Simulation summary

loss of one H atom from adsorbed CH$_{2}$CCHC to the Al/Ru-terminated RuAl(110) surface, leaving CHCCHC* and H* | RPBE//rev-vdW-DF2 | activation energy from the adsorbed reactant: 0.52 eV
TaIr in Pmma, #51 | r2SCAN (remark: the lattice has imaginary phonons at 295 K in one or more functionals) | lattice constant a: 13.781 Å | lattice parameter b: 2.8606 Å | c lattice constant: 4.8286 Å [expt.: a = 13.661, b = 2.83, c = 4.803 Å (diffraction, on the paper's own axes)]
aqueous-phase attack of the OH⁻ ion that cleaves the Si–N bond of Si(NH$_{2}$)$_{3}$-NH$_{2}$ (a cluster representing silicon nitride), 1 further explicit water, etchant at 1 mol/L, associative path | LC-ωPBE-D3(BJ)/SMD//B3LYP-D4 (remark: this method missed its lab check; in ωB97M-V/SMD it lies below a neighboring minimum, so is no barrier from that side; with so few waters the separated reactants lie too high, so the etchant seems too reactive) | Gibbs free energy of the second transition state (H transfer) relative to the separated reactants at 25 °C: 35.7 kJ/mol
interstitial H near the interface of amorphous SiO2 on β-Ga2O3(010), 0.6 Å into the amorphous SiO2 from interface 2, bonded to 1 O at charge +1, bonded to 1 Ga at charge -1 | r2SCAN (remark: one site in one model; one charge is only metastable; the same calculation in HSE06 missed its lab check) | (+1/0) trap energy level above the β-Ga$_{2}$O$_{3}$ valence band (E$_{T}$ − E$_{V}$): 4.98 eV | (+1/-1) trap energy level above the β-Ga$_{2}$O$_{3}$ valence band (E$_{T}$ − E$_{V}$): 3.05 eV
SiBrI$_{3}$* → SiI$_{3}$* + Br* on Si-terminated ZrSi$_{2}$(021) (c < a < b) | harmonic transition-state theory on optB88-vdW//rev-vdW-DF2 (remark: the same calculation in rev-vdW-DF2 missed its lab check on barriers; the surface itself rearranges; only an estimate, as no saddle converged) | log10 of the backward rate constant in site⁻¹ s⁻¹ at 300 °C and unit coverages: -3.1 | log10 of the reaction probability per gas-surface collision at 300 °C: 0.0
gaseous SbMe2(OiPr), name: isopropoxodimethylantimony | binary-encounter-Bethe (BEB) theory on Hartree-Fock orbitals with an ωB97M-V threshold (remark: not checked against measurements) | Maxwell-averaged electron ionisation rate coefficient ⟨σv⟩ at T$_{e}$ = 2 eV: 5.8e-16 m³/s | Maxwell-averaged electron ionisation rate coefficient ⟨σv⟩ at T$_{e}$ = 3 eV: 4.1e-15 m³/s | Maxwell-averaged electron ionisation rate coefficient ⟨σv⟩ at T$_{e}$ = 5 eV: 2.6e-14 m³/s | Maxwell-averaged electron ionisation rate coefficient ⟨σv⟩ at T$_{e}$ = 10 eV: 1.3e-13 m³/s
aqueous half-reaction [Cu(HO2)(H2O)5]²⁺ + e⁻ ⇌ [Cu(HO2)(H2O)4]⁺ + H2O, ligand, in any protonation state: peroxide | LC-ωPBE-D3(BJ)/SMD//B3LYP-D4 with no outer waters and a literature proton hydration energy (remark: the same calculation in ωB97M-V/SMD missed its lab check; the method's mean absolute error on like measurements is 0.44 V; a ligand is largely a radical, so the oxidation state is only formal) | standard reduction potential on the SHE scale: 1.36 V
an O vacancy near the interface of amorphous Al2O3 on monolayer MoS2, 6.2 Å into the amorphous Al2O3 from interface 1, total charge 0, reaction: the O vacancy + H2 → 2 H on its cations | r2SCAN+rVV10 (remark: one path at one site in one model; may include a change elsewhere in the stack; the H2 is bound to the site; more than one step, with one saddle converged; only H's modes are counted; not checked against measurements) | vibrational zero-point term in the forward activation barrier for ¹H: -0.067 eV | ZPE correction to E$_{a}$,fwd with D in place of H: -0.048 eV | ΔZPE of the reverse barrier with hydrogen: -0.023 eV | ZPE correction to the reverse activation energy (D): -0.016 eV | reaction-energy shift from zero-point motion for ¹H: -0.045 eV | ZPE correction to the reaction energy (D): -0.031 eV